First-principles data

1. La5Lu3Si8O28 in P1: r2SCAN ε(0) 12
2. SrCaY4O8 in Amm2: PBEsol ε(0) 21
3. Mg2GeO4 in R-3: PBEsol ε(0) 6
4. GaBeSiN3 in Cc, No. 9: PBEsol ε(0) 10
5. GaInRb2As2O in Cm, No. 8: PBEsol (remark: doubtful) ε(0) 14
6. Zn2SiO4 (zinc silicate) in I-42m, No. 121: PBEsol ε(0) 7; vs expt.: Zn2SiO4 (willemite, R-3): static permittivity 6.6 (ceramic, millimetre-wave frequency)
7. Zn2CaRb2S4 in C2/m, No. 12: PBEsol ε(0) 10
8. ZrPbO4 in I41md: PBEsol (remark: doubtful) ε(0) 30
9. RbMgAgTe2 in I-4m2: SOGGA ε(0) 11
10. Li2WO4 (lithium tungstate) in R-3, No. 148: PBEsol ε(0) 5; vs expt.: static permittivity 5.5 (polycrystal, microwave measurement at 15.7 GHz)
11. InPO4 (indium phosphate) in I-4, No. 82: PBEsol ε(0) 5